Computed values

formula, symmetry, system, theory, remark, result, measured
MnGaP2O8, C2, -, PBEsol+SOC, -, "largest spin moment on one atom 3.522 μB; largest orbital moment on one atom, in size 0.007 μB", -
Ba2LaRuO6, R-3, +1% uniaxial strain along [11-20], HSE06 hybrid DFT, not the ground state, "largest spin moment on one atom 1.886 μB; energy relative to the unstrained cell 0.436 meV/atom; uniaxial stress, positive in tension 1.097 GPa", "unstrained Ba2LaRuO6 (P-1): ordered moment 1.96 μB (powder, for Ru, neutron diffraction)"
GdTaO4, P2/c, +1% biaxial strain in the (001) plane, rev-vdW-DF2+U, -, largest spin moment on one atom 6.843 μB, -
Ni2SiO4 spinel, -, -1.5% biaxial strain in the (111) plane, TPSS, -, largest spin moment on one atom 1.606 μB, "unstrained Ni2SiO4 (Pnma): ordered moment 2.08 μB (for Ni, 2 K, neutron powder diffraction)"
Ba2IrZnO6, Fm-3m, +2% biaxial strain in the (001) plane, HSE06 hybrid DFT, not the ground state, "largest spin moment on one atom 1.405 μB; energy relative to the unstrained cell 5.043 meV/atom; mean in-plane stress, positive in tension 2.916 GPa", -
Ca2CoZnO2Se2, P3m1, -, HLE17, not the ground state, largest spin moment on one atom 2.419 μB, -
MnWO4, P-1, -, BEEF-vdW, not the ground state, largest spin moment on one atom 4.433 μB, MnWO4 (P2/c): ordered moment 4.42 μB (for Mn)
EuOCl, R-3m, -, HISS, -, largest spin moment on one atom 5.949 μB, -
GdNbO4, I41/amd, -, SOGGA, -, largest spin moment on one atom 6.789 μB, -
In2MnZnF6, Fm-3m, -2% biaxial strain in the (110) plane, DFT (PBEsol), -, "largest spin moment on one atom 4.286 μB; energy relative to the unstrained cell 3.747 meV/atom; mean in-plane stress, positive in tension -2.142 GPa", -
NbCoPb, F-43m, on the lattice of NbIrPb, HSE06 hybrid DFT, -, largest spin moment on one atom 1.470 μB, -
Al2CrN3, C2/m, on the lattice of Sc2CrN3, PBE0, -, largest spin moment on one atom 2.807 μB, -
MoCdInF6, P312, -, PBEsol+SOC, -, "largest spin moment on one atom 2.520 μB; largest orbital moment on one atom, in size 0.090 μB", -
monoclinic NiWO4, -, +1% biaxial strain in the (001) plane, PBEsol0, not the ground state, largest spin moment on one atom 1.739 μB, "unstrained NiWO4 (P2/c): ordered moment 2.25 μB (single crystal, for Ni, single-crystal neutron diffraction)"
YMoO4, C2/c, -, DFT (PBEsol), doubtful: two programs disagree under PBEsol, largest spin moment on one atom 0.500 μB, -
NiCN2, P-6m2, -, optPBE-vdW, -, largest spin moment on one atom 1.247 μB, -